At the MS1 level, fcc Ar (space group Fm-3m) (under 2 GPa pressure) shows a calculated minimum direct band gap of 10.21 eV. In the lab, Ar (solid, Fm-3m) at ambient pressure shows a band gap of 14.16 eV.

According to DFT (LDA), Rb2SnH5F (space group I4mm) (+2.25% uniaxial strain along [100]) has a calculated minimum direct band gap of 1.792 eV.

According to r2SCAN0, Bi2Sr4Se (space group I4/mmm) has a calculated minimum direct band gap of 1.478 eV.

At the HSE06+D3 level, C4H8N2O2Se (space group P-1) (ε_biax = -0.5% in the (010) plane) shows a calculated minimum direct band gap of 3.525 eV, a directionally averaged hole effective mass (harmonic mean) of 3.616 m₀ and a mean in-plane stress σ∥ (positive = tensile) of -0.052 GPa.

According to M08-SO, MoO3-II (space group P21/m) (+3% uniaxial strain along [100], other dimensions held) has a calculated minimum direct band gap of 7.825 eV. Measurements on MoO3 (orthorhombic alpha-MoO3, Pnma) find a smallest direct gap of 3.2 eV (nanostructure, diffuse reflectance spectroscopy).

At the rev-vdW-DF2 level, As4Se2S3 (space group C2/c) shows a calculated minimum direct band gap of 0.738 eV.

According to WC, LuTaSe4 (space group P2/c) (+3.6% shear strain between [001] and [010]) has a calculated minimum direct band gap of 0.577 eV.

At the DFT (LDA) level, Li2BaGeS3Se (space group Cm) shows a calculated minimum direct band gap of 1.822 eV.

At the HSE12s level, ZnCd2S2Te (space group P3m1) (uniaxial [1-100] strain of -1.5%) shows a calculated minimum direct band gap of 0.452 eV.

At the hybrid DFT (HSE06) level, BaTiAs2O8 (space group P-3) (+4.5% biaxial strain in the (0001) plane) shows a calculated minimum direct band gap of 4.342 eV, a strain-induced change in total energy of 9.719 meV atom⁻¹ and a mean in-plane stress σ∥ (positive = tensile) of 2.538 GPa.

According to DFT (r2SCAN), Zn7S2Se2Te3 (space group R3m) has a calculated minimum direct band gap of 0.816 eV.

At the GLLB-SC level, GaP (space group R-3m) shows a calculated minimum direct band gap of 1.889 eV. Experimentally, GaP (F-43m) has a smallest direct gap of 2.78 eV (E0 end point of the alloy series).

At the HSE06@PBE level, Ba2BiTaO6 (space group R-3) (at 12 GPa) shows a calculated minimum direct band gap of 3.386 eV. As measured, Ba2BiTaO6 (R-3) has a band gap of 3.2 eV (film, 40 nm, optical absorption).

At the evGW0@r2SCAN level, YCa2SbO6 (space group Fm-3m) shows a calculated minimum direct band gap of 5.331 eV and a median photon energy of the optical transitions of 10.61 eV.

At the RS-DDH level, CdZnSr4Si4O2S12 (space group P-4) shows a calculated minimum direct band gap of 5.165 eV.

At the hybrid DFT (HSE06) level, ordered Cd0.6Zn0.4S (space group I-4m2) shows a calculated minimum direct band gap of 2.522 eV.

At the DD-r2SCANH level, K2TaNbO6 (space group Cm) (+1% uniaxial strain along [001]) shows a calculated minimum direct band gap of 4.596 eV.

According to GFN1-xTB (tight binding), 21R-SiC (space group R3m) (+2.25% shear strain between [1-100] and [0001]) has a calculated minimum direct band gap of 2.909 eV. As measured, unstrained SiC (cubic, F-43m) has a smallest direct gap of 6.0 eV (300 K).

At the LDA (VWN) level, cubic CaSiO3 perovskite (uniaxial [001] strain of -1.5%) shows a calculated minimum direct band gap of 5.064 eV.

According to DFT (r2SCAN), AlGa3PSb3 (space group Pmm2) has a calculated minimum direct band gap of 0.531 eV.

According to sX-LDA, Bi2Sr2O7 (space group C2/m) (constrained to the Sr2V2O7 lattice) has a calculated minimum direct band gap of 2.437 eV.

According to DFT (r2SCAN), rocksalt CdO (ε_biax = +1% in the (001) plane) (remark: doubtful: the gap is so narrow that the bands may be crossed or inverted) has a calculated minimum direct band gap of 1.372 eV. In experiments on unstrained CdO (Fm-3m), the smallest direct gap is 2.28 eV (100 K, thermoreflectance).

According to mBEEF, CF4 phase II (under 2 GPa pressure) has a calculated minimum direct band gap of 10.73 eV.

According to rev-vdW-DF2, OCl2 (space group I41/amd) has a calculated minimum direct band gap of 0.941 eV.

According to WC, red lead (Pb3O4) has a calculated minimum direct band gap of 1.159 eV.

At the DD-PBE0 level, RbCsH2Cl4 (space group I422) (under 1.5 GPa pressure) shows a calculated minimum direct band gap of 8.669 eV.

According to rVV10, C28H22O2S4 (space group P21/c) (under 2 GPa pressure) has a calculated minimum direct band gap of 1.204 eV.

According to CAM-B3LYP, SrBiPO6 (space group P312) has a calculated minimum direct band gap of 6.055 eV.

According to DFT (r2SCAN), vacancy-ordered double perovskite Rb2SeBr6 (space group Fm-3m) (+2.4% uniaxial strain along [111]) has a calculated minimum direct band gap of 2.257 eV.

According to optPBE-vdW, SnZrS4 (space group Imm2) has a calculated minimum direct band gap of 1.188 eV.

At the DFT (r2SCAN) level, SnPt2GeSe2 (space group P21) (-4.5% biaxial (001) strain at constant perpendicular cell length) shows a calculated minimum direct band gap of 1.129 eV.

At the DD-PBE0 level, C10H10Cl4N2Pt (space group C2/m) (under 1.5 GPa pressure) shows a calculated minimum direct band gap of 2.972 eV.